First-principles data

* yttrium platinum silicide (Y2Pt5Si2) [P4/mmm]: HSEsol atomic volume 17 Å³ per atom
* In3GaTeSe3 [R3m]: HSE06+D3 atomic volume 30 Å³ per atom
* intermetallic Ag2CuIn4 [C2/m], 1 GPa: SG4 atomic volume 20 Å³ per atom
* intermetallic KSnBi [P6_3mc]: DFT (LDA) atomic volume 36 Å³ per atom
* intermetallic Co2Cu5Al [R-3m], -0.75% uniaxial strain parallel to [0001]: DFT-PBEsol atomic volume 11 Å³ per atom
* copper vanadium silicide (CuV2Si2) [P4/mbm]: DFT-PBEsol atomic volume 13 Å³ per atom
* monoclinic Sc2O3, 3 GPa: PET-OMat-S (machine-learned potential) atomic volume 11 Å³ per atom; vs experimental value: Sc2O3 (Ia-3) at ambient pressure: volume 11.92 Å³/atom (diffraction)
* SbPTe3 [C2/m]: r2SCAN+D3(BJ) atomic volume 30 Å³ per atom